Computed values

Formula, Space group, Case, measured, Theory, Result
rock-salt CaO, -, under 12 GPa, CaO (Fm-3m) at ambient pressure: bulk modulus = 111.2 GPa (powder), PET-OMAD-S (machine-learned potential), bulk modulus 158 GPa
CoGa, Pm3̄m, lattice fixed to that of RuGa, -, PBE, magnetic moment 0.13 μB/atom